DFT results

compound & space group & case & expt. & theory & result \\
\hline
CrAsTe(100) & Pca2$_1$ & 6.3 Å slab & - & HSE06 & avg. NN distance r$_{NN}$ 2.519 angstrom; height difference between the highest and lowest nuclei in the film 4.696 angstrom; shortest interatomic distance 2.458 angstrom \\
monoclinic ZrO2 & P21/c & Au substituting for Zr, 1 in 8 & undoped ZrO2 (P21/c): band gap = 5.5 eV & HSE06 & calculated max. energy gap near E$_F$ 1.928 eV; calculated E$_{gap}$ (HOMO-LUMO) 1.928 eV; M$_{tot}$ per cell 1 μ_B; max. atomic spin moment m$_s$ 0.397 μ_B \\